First-principles data

crystal	space group	method	remark	formation enthalpy [eV/atom]	measured
ZrVB<sub>4</sub>	Immm, #71	MACE-MPA-0 (machine-learned potential)	-	-0.77	-
ordered AlAs<sub>0.5</sub>Sb<sub>0.5</sub>	Cm, #8	revPBE+D3	-	-0.32	-
Be<sub>2</sub>LaScO<sub>5</sub>	Cc, #9	SevenNet-l3i5 (machine-learned potential)	-	-3.07	-
ordered Mg<sub>0.5</sub>Cd<sub>0.25</sub>Zn<sub>0.25</sub>O	P3m1, #156	DFT-LDA	-	-2.15	-
ZnTiAs<sub>2</sub>S<sub>8</sub>	C2, #5	r2SCAN meta-GGA	doubtful: it includes the strain energy of another functional's geometry	-0.48	-
GaAl3N4	Cm	PET-OMAD-S (machine-learned potential)	-	-1.27	-
ordered Ge<sub>0.5</sub>Si<sub>2.5</sub>N<sub>4</sub>	Pm, #6	r2SCAN meta-GGA	doubtful: it includes the strain energy of another functional's geometry	-1.09	-
ordered Sn<sub>0.25</sub>Ge<sub>0.25</sub>Si<sub>0.5</sub>O<sub>2</sub>	P1, #1	MACE-MPA-0+D3(BJ) (machine-learned potential)	-	-2.33	-
ZrTe<sub>2</sub>	P-3m1, #164	MACE-MPA-0 (machine-learned potential)	doubtful: it includes the strain energy of another functional's geometry	-0.88	formation enthalpy = -294.1 kJ/mol (powder, 298.15 K, fluorine combustion calorimetry)
ordered Hg<sub>0.6</sub>Zn<sub>0.2</sub>Cd<sub>0.2</sub>Se<sub>0.2</sub>Te<sub>0.8</sub>	Cm, #8	DFT (PBEsol)	-	-0.20	-
K<sub>2</sub>RbTi<sub>3</sub>P<sub>3</sub>Br<sub>6</sub>	P-62m, #189	DFT (PBEsol)	-	-1.10	-
Cd<sub>6</sub>S<sub>5</sub>Te	P3m1, #156	r2SCAN+D3(BJ)	-	-0.74	-